Calculated properties

hexagonal cesium indium oxide (CsInO$_2$) [#194] was studied in DFT (PBE), where its calculated band-gap energy equals 1.82 eV.
Within DFT (LDA), tetragonal Ag-In compound Ag$_3$In$_4$ [#139] is found to have an atomic volume of 19.9 Å^3/atom.
cubic Zr-Cd compound ZrCd$_2$ [#227] was studied in DFT (PBEsol), where its bulk modulus B$_0$ equals 101 GPa.
Within PET-MAD-S 1.6 (machine-learned potential), rhombohedral Mg$_5$S$_4$Te [#160] is found to have a bulk modulus B$_0$ of 52 GPa.
orthorhombic Ga$_3$PAs$_2$ [#44] (on the lattice of In3PAs2) was studied in DFT (PBEsol), where its calculated band-gap energy equals 0.00 eV.
Within PBE+U, AgSbVO4 [P4322] is found to have a highest spin magnetic moment among all atomic sites of 1.880 μB.
Within PET-OMat-S+D3(BJ) (machine-learned potential), monoclinic CsLiH$_4$SO$_5$ [#8] (+3% biaxial strain in the (001) plane) is found to have an atomic volume of 12.9 Å^3/atom. When unstrained CsLiH4SO5 (Cm) is measured, the volume is 12.84 Å³/atom (diffraction).
tetragonal bismuth sodium titanate [#123] was studied in r2SCAN+rVV10 (remark: doubtful: it includes the strain energy of another functional's geometry), where its formation enthalpy equals -2.69 eV per atom.
Within DFT (PBE), LaIr3 [R-3m] (-1.6% biaxial strain in the (0001) plane) (remark: doubtful: the average over energy may be far from the value at the Fermi level itself, and can even change the other way) is found to have a N(E) within ~0.4 eV of E$_F$ of 0.857 states/eV per atom.
Within DFT (LDA), orthorhombic iron nickel boride (FeNiB) [#46] (at 4 GPa) is found to have a total magnetic moment per atom of 0.58 Bohr magnetons per atom.
Th2Co17 [R-3m] (-3% uniaxial strain along [11-20]) was studied in DFT (PBEsol), where its unit-cell parameter a equals 8.260 Å, its lattice parameter c equals 12.08 Å, its volumetric mass density equals 10.46 g cm⁻³, its average nearest-neighbor distance ⟨d$_{NN}$⟩ equals 2.385 Å, its min. Co–1NN distance equals 2.318 Å and its d$_{max}$ from Co to its first coordination shell equals 2.984 Å.
Fe7Pt8Ni [Cmmm] (at 4 GPa) was studied in PET-OMat-S (machine-learned potential), where its atomic volume equals 12.9 Å^3/atom.
trigonal In$_3$Ga$_5$Se$_6$S$_2$ [#156] (+1% biaxial strain in the (0001) plane) was studied in r2SCAN+D3(BJ), where its calculated band-gap energy equals 1.02 eV.
Within Tersoff (force field), silicon-XII is found to have an atomic volume of 18.2 Å^3/atom. Experimentally, Si (Fd-3m) has a volume of 20.02 Å³/atom (300 K, diffraction).
Within r2SCAN+rVV10, Cd2SeTe [P-3m1] is found to have a N(E) within ~0.4 eV of E$_F$ of 0.192 states/eV per atom.
Within DFT (r2SCAN), cubic sodium lanthanum hafnium oxide (NaLaHf$_2$O$_6$) [#225] (remark: doubtful) is found to have an effective mass of electrons of 3.52 m0.